DFT results

| Crystal | Space group | Case | Theory | Remark | Result | lab value |
|---|---|---|---|---|---|---|
| MgScAlO4 (magnesium scandium aluminum oxide) | R3m | ε_biax = +1.5% in the (0001) plane, all other strains zero | PBE | without LO-TO splitting | top zone-centre optical mode 686 cm^-1 | unstrained MgScAlO4 (alloy, R-3m): highest zone-centre phonon 840 cm⁻¹ (polarised Raman scattering) |
| SnGeSeTe | Pm | - | HSE06@PBE | - | calculated minimum vertical band gap 0.763 eV | - |
| intermetallic Ag2In | P63/mmc | - | LDA | - | DOS within ~0.2 eV of EF 0.247 states/eV per atom | - |
| PdNiSi2 (palladium nickel silicide) | Pmn21 | uniaxially strained by +3% along [001], zero transverse strain | r2SCAN | - | DOS within ~0.2 eV of EF 0.254 states/eV per atom | - |
| ZrSiC2 | P3m1 | - | PBEsol | without LO-TO splitting | top zone-centre optical mode 807 cm^-1 | - |
| WSSe | P-6m2 | - | PBE+D3(BJ) | - | calculated minimum vertical band gap 0.991 eV | WSSe (alloy, P63/mmc): optical gap 1.77 eV (1 layer, micro-photoluminescence peak) |
| ZrNiSi4 (zirconium nickel silicide) | R-3m | - | PBE | doubtful: it includes the strain energy of another functional's geometry | formation energy per atom -0.41 eV/atom | - |
| SiSeBr2 | C2/m | - | LDA | doubtful: it includes the strain energy of another functional's geometry | formation energy per atom -0.30 eV/atom | - |
| Be12Co | I4/mmm | -1.5% biaxial strain in the (001) plane | PBEsol | - | unit-cell parameter a 7.021 Å; lattice constant c 4.081 Å; density 2.759 g cm⁻³; nearest-neighbor distance averaged over all atoms 2.100 Å; d_min(Be–first shell) 2.040 Å; longest Be–neighbour distance in the first coordination sphere 2.561 Å | unstrained Be12Co (I4/mmm): density 2.493 g/cm³ (X-ray density); unstrained Be12Co (ThMn12 type, I4/mmm): a = 7.237, c = 4.249 Å |
| ScNbP2I2 | Pm | - | vdW-DF-C09 | - | volume 26.9 Å3/atom | - |
| intermetallic ScZrVMn | Pmmm | - | LDA | not the ground state; doubtful: it includes the strain energy of another functional's geometry | formation energy per atom 0.26 eV/atom | - |
| α-gallium(III) nitride | - | ε_biax = +0.8% in the (10-10) plane | Tersoff (force field) | without LO-TO splitting | top zone-centre optical mode 779 cm^-1 | unstrained GaN (P63mc): highest zone-centre phonon 692 cm⁻¹ (300 K, inelastic x-ray scattering) |